Formula, Space group, Case, experiment, Theory, Remark, Top optical phonon [cm⁻¹]
Ni7Pt, P-6m2, -, -, DFT (PBEsol), without LO-TO splitting, 291
RaAs2O6, P-31m, -, -, PET-MAD-S 1.6 (machine-learned potential), without LO-TO splitting, 711
C15 ZrCo2, Fd-3m, +0.5% biaxial strain in the (001) plane, -, r2SCAN meta-GGA, without LO-TO splitting, 300
C14H4Br6N4, P-1, -, -, HSE06+D3(BJ), without LO-TO splitting, 3220
A-site-ordered perovskite Cr4Cu3O12Y, -, -, -, DFT (PBEsol), without LO-TO splitting, 597
F6NaRbRh, P312, -, -, HISS, without LO-TO splitting, 620
BaPtSi3, I4mm, (001) plane strained biaxially by -4.5%, -, HSE06 hybrid DFT, "doubtful: differences from other cells or methods may come from unequal k-meshes, smearings or other settings; without LO-TO splitting", 380
GdY3Ti4O12, Pm, -, -, SevenNet-0 (machine-learned potential), not the ground state; without LO-TO splitting, 528
GaP, R-3m, "+3% shear, axes [11-20] and [1-100]", unstrained GaP (F-43m): highest zone-centre phonon 364.8 cm⁻¹ (far-infrared ellipsometry), DFT (PBEsol), without LO-TO splitting, 459
CaCl6Mn, R-3, -, -, PET-OMat-S (machine-learned potential), without LO-TO splitting, 298
MgZn3SeTe3, R3m, -, -, DFT (PBEsol), without LO-TO splitting, 267
C2H3P, Cmc2_1, -, -, HSE06+D3, without LO-TO splitting, 3086
Ba4Hf3TiO11, P4mm, -, -, MACE-MPA-0 (machine-learned potential), without LO-TO splitting, 734
Ta6WMo, I4/mmm, -, -, PET-OMAD-S (machine-learned potential), without LO-TO splitting, 209
In2Lu, P6/mmm, -, -, MACE-MPA-0 (machine-learned potential), without LO-TO splitting, 141
cinnabar-type HgSe, -, at 2 GPa, HgSe (F-43m) at ambient pressure: highest zone-centre phonon 132 cm⁻¹ (far-infrared reflectivity), DFT-LDA, without LO-TO splitting, 210